## Ga₂LaN₃ [P3̄m1]
r²SCAN results
calculated smallest direct gap: 0.380 eV

## PbSiS₄ [I4̄], at a pressure of 6 GPa
B3PW91 results
remark: doubtful: the step to a band edge, which was taken from another method's bands, may not hold here
calculated smallest direct gap: 1.563 eV

## thallium bismuth disulfide (TlBiS₂) [R3̄m]
r2SCANh results
calculated smallest direct gap: 1.103 eV
lab value: band gap = 0.4 eV

## SnSi₂O₆ [C2], (010) biaxial strain, ε = -2.4%
LDA results
calculated smallest direct gap: 3.328 eV

## sulvanite-type copper tantalum sulfide
HSE06 results
calculated smallest direct gap: 3.460 eV

## HfAl₂CaO₆ [R32]
GGA-PBE results
calculated smallest direct gap: 3.809 eV

## half-Heusler LiZnAs [F-43m]
GGA-PBE results
calculated smallest direct gap: 0.529 eV
lab value: band gap = 1.51 eV (300 K, optical absorption edge)

## lanthanum scandium oxide (LaScO₃) [I4/mcm]
GGA-PBEsol results
calculated smallest direct gap: 3.234 eV
lab value: LaScO3 (Pnma): band gap = 6.0 eV (onset of optical conductivity)

## SnAg₂BaS₄ [I222], under biaxial strain of +1% in the (001) plane, other dimensions fixed
GGA-PBEsol results
calculated smallest direct gap: 0.749 eV

## vacancy-ordered double perovskite Rb2SnBr6 [Fm-3m]
HSE06@PBE results
calculated smallest direct gap: 2.317 eV

## cubic perovskite BiAlO3 [Pm-3m], at 6 GPa
HSE06@PBE results
calculated smallest direct gap: 3.059 eV

## MoSnTeO₈ [P3m1]
HSE06@PBE results
calculated smallest direct gap: 3.205 eV